Computed values

zinc-blende GeSi in F4̄3m, #216 / GFN1-xTB (tight binding) / calculated band gap E_g: 0.3 eV; vs experiment: Si0.5Ge0.5 (alloy, amorphous): optical gap = 1.45 eV (film, hydrogenated a-Si,Ge:H, about 50 at.% Ge, glow discharge, Tauc plot)
nickel monoaluminide (100) surface in C2/m, #12, film 10.7 angstroms in thickness / vdW-DF-C09 / electronic DOS in a window of about ±0.2 eV centered on the Fermi energy: 0.593 states/eV per atom
MoReS₈W₂, neutral vacant S site (VS) (next to 1 Mo, 1 Re and 1 W) in a sheet, supercell size: 36 atoms / DFT (PBEsol) / electron work function: 4.3 eV
Ga₂SeTe in P3m1, #156 / HSE06@PBE / calculated minimum direct band gap: 0.936 eV; vs experiment: GaTe0.5Se0.5 (alloy, monoclinic, C2/m): band gap = 1.8 eV (nanostructure, photoluminescence)
Ge₃Se₂Sn₂Te₃ in Cm, #8 / SevenNet-0 (machine-learned potential) / incompressibility: 23 GPa
In₈S₃Se₄Te, 2D form / PET-OMat-S (machine-learned potential) / E_form: -0.5 eV per atom
thallium chloride (001) surface in Fm3̄m, #225, film 6.5 angstroms in thickness / DFT (PBE) / calculated band gap E_g: 3.4 eV; vs experiment: bulk TlCl (Pm-3m): band gap = 3.22 eV (indirect)
FeMnNi in P3m1, #156 / vdW-DF-C09 / electronic DOS in a window of about ±0.2 eV centered on the Fermi energy: 1.261 states/eV per atom / mean Fermi speed: 2.835 10⁵ m/s
AlGa₂InP₄ in Pm, #6 / DFT (PBEsol) / formation energy referenced to the Pm phases of GaAlP₂ and GaInP₂: 9.195 meV atom⁻¹
GaIn₂P₃ in Cmc2₁, #36 / DFT-LDA / m_e*: 0.07 m₀
Ca3BN3 in P4/mmm, (110) surface, 7.6 Å film / DFT-LDA / ionization energy: 3.3 eV
BaF₄Sr in R3̄m, #166 / PET-MAD-S 1.6 (machine-learned potential) / Voigt–Reuss–Hill shear modulus: 30.80 GPa / aggregate Young's modulus Y (VRH): 79.99 GPa / elastic stiffness constant C11: 104.8 GPa / elastic stiffness constant C12: 46.98 GPa / elastic stiffness constant C13: 45.16 GPa / elastic stiffness constant C33: 111.0 GPa
dinickel boride (100) surface in I4/mcm, #140, film 7.5 angstroms in thickness / DFT (PBEsol) (remark: doubtful: it includes the strain energy of another functional's geometry) / E_surf: 3.1 J/m2
InNa₃O₂ in Pmmm, #47, In-site Zn (ZnIn), 1 out of 4 / DFT (PBE) / electronic DOS in a window of about ±0.4 eV centered on the Fermi energy: 0.189 states/eV per atom
Si4C3Ge in P-43m, N substituting for C, 1 in 12 / PET-MAD-S 1.6 (machine-learned potential) / energy of substitution: -0.4 eV
AlN₂Sc in P3m1, #156, N-site O (ON) (next to 1 Al and 3 Sc), 1 out of 18 / DFT (PBEsol) / unit cell dimension a: 3.323 Å / lattice parameter c: 5.113 Å / ⟨d⟩ from the doped site to its 4 NNs: 1.999 Å / change in average atomic volume: -0.067 %